Computed values

At the r²SCAN level, cubic dicalcium germanide shows a calculated band gap of 0.8 eV.

At the HSE06 level, LaBaTlSi3O9 (space group P-1) shows a calculated band gap of 4.9 eV.

According to HSE06, Al2Lu3SmO9 (space group P2_1/c) (remark: 4f levels left out) has a calculated band gap of 5.8 eV.

According to r2SCAN+rVV10, BF6P (space group P1) has a calculated band gap of 6.2 eV.

According to HSE06, ordered Mg0.25Zn0.75O (space group P-43m) has a calculated band gap of 3.1 eV. Experimentally, Mg0.25Zn0.75O (alloy, P63mc) has a band gap of 3.83 eV (film, optical absorption).

At the HSE06 level, Nb3HfO6 (space group R-3) shows a calculated band gap of 2.0 eV.

According to r²SCAN, GaP3N6 (space group P-1) has a calculated band gap of 4.5 eV.

According to HSE06, ordered Cd0.5Zn0.5As2 (space group F222) has a calculated band gap of 1.0 eV.